DFT results

Compound, Space group, System, measured, Method, Remark, Result
CsPbI3, P63/mmc, -, -, r2SCAN+rVV10, -, net magnetic moment μ 0.00 Bohr magnetons per atom
TiSi2O6, C2/c, -, -, r2SCAN+rVV10, -, net magnetic moment μ 0.00 Bohr magnetons per atom
ThAg2As2, P-3m1, -, -, HSE06 hybrid DFT, -, net magnetic moment μ 0.00 Bohr magnetons per atom
HgZn3O4, C2, -, -, r2SCAN+rVV10, -, ΔEf -1.31 eV atom⁻¹
Cd2As3I, C2/c, -, -, HSE06 hybrid DFT, -, calculated bandgap 1.44 eV
LaB2C2, P4/mbm, -, -, GGA-PBEsol, -, "αK_T (PBEsol, 300 K) 2.41 MPa/K"
RbSnBrF2, P2_1/m, -, -, HSE06 hybrid DFT, -, calculated smallest valence-to-conduction band separation at the same k-point 3.93 eV
PrRh2IrB2, P6/mmm, -, -, r2SCAN+rVV10, -, ΔEf -0.70 eV atom⁻¹
InAlSe3, R3m, -, -, r2SCAN+rVV10, -, ΔEf -0.82 eV atom⁻¹
HfRh6Si3P, P-6m2, -, -, r2SCAN meta-GGA, -, net magnetic moment μ 0.00 Bohr magnetons per atom
LaNi2N2, I-4m2, element: Ni, -, "r2SCAN, with a core hole", -, mean EB(Ni 2p3/2) with the core hole included 852.43 eV; ΔEB of Ni 2p3/2 (max − min over sites) 0.00 eV
LiMnB4, P6/mmm, -, -, r2SCAN meta-GGA, the magnetic order is undecided, net magnetic moment μ 0.00 Bohr magnetons per atom
ScZn2, P6/mmm, -, -, r2SCAN meta-GGA, -, volume 17.1 A^3/atom
Mg6CoGe2H6, Immm, -, -, r2SCAN meta-GGA, -, net magnetic moment μ 0.00 Bohr magnetons per atom
zinc carbodiimide (ZnCN2), P4_2/mmc, -, -, GGA-PBEsol, -, calculated smallest valence-to-conduction band separation at the same k-point 2.81 eV
Li2MgAl, F-43m, -, -, r2SCAN meta-GGA, -, volume 18.2 A^3/atom
ThBeSi, P4/nmm, -, -, r2SCAN+rVV10, -, density 7.95 g/cm^3; energy relative to competing phases 309 meV/atom; E_coh per atom 5.40 eV atom⁻¹; density of states at the Fermi energy 0.54 per eV per atom
KCoO2, P4/nmm, -, volume = 14.36 Å³/atom (diffraction), r2SCAN+U, -, volume 14.3 A^3/atom
Na2SnSe3, Cc, -, -, r2SCAN+rVV10, -, volume 30.0 A^3/atom
Be2Th3Si2O4, I4/mmm, -, -, r2SCAN meta-GGA, -, density 8.16 g/cm^3; E_coh per atom 6.63 eV atom⁻¹; density of states at the Fermi energy 0.069 per eV per atom
zincblende aluminium arsenide, -, -, volume = 22.67 Å³/atom (diffraction), r2SCAN meta-GGA, -, volume 22.9 A^3/atom
Tl2SrTe2, P-3m1, -, -, r2SCAN meta-GGA, -, net magnetic moment μ 0.00 Bohr magnetons per atom
Li3SrCuN2, I4_1md, -, -, r2SCAN meta-GGA, -, net magnetic moment μ 0.00 Bohr magnetons per atom
Ba2TiSnO6, Fm-3m, -, -, r2SCAN+rVV10, -, net magnetic moment μ 0.00 Bohr magnetons per atom
niobium diantimonide (NbSb2), C2/m, -, -, "PBEsol, Reuss's bound at 300 K", -, Reuss-averaged bulk modulus at room temperature (PBEsol) 103 GPa
β-trisilicon tetranitride, -, -, electronic permittivity = 4, r2SCAN meta-GGA, -, ion-clamped dielectric constant 4.00; lowest zone-centre optical mode frequency 185 cm^-1; ω_max(Γ) with LO–TO splitting 1144 cm^-1
chalcopyrite InGaP2, I-42d, "gap: HSE06, wavelength: 1550, thickness: 500", -, HSE06 (with PBE's spin-orbit coupling added), -, calculated lowest direct gap minus fundamental gap (SOC included) 0.00 eV
zinc hexathiohypodiphosphate (Zn2P2S6), C2/m, -, -, r2SCAN+rVV10, -, static dielectric constant ε0 13.4
Re2RuB, Cmcm, -, -, r2SCAN meta-GGA, -, calculated bandgap 0.00 eV
Zr7Zn, Cmm2, -, -, GGA-PBEsol, -, transport spin polarization (negative if minority spins dominate) 0.0 %
HoPd5Ge3, Amm2, -, -, "a learned potential, Reuss's bound at 300 K, on a structure that the potential relaxed and DFT didn't", -, Reuss bulk modulus at room temperature from a machine-learning interatomic potential 144.9 GPa
NBrO3, C2, -, -, r2SCAN+D4, -, volume 16.6 A^3/atom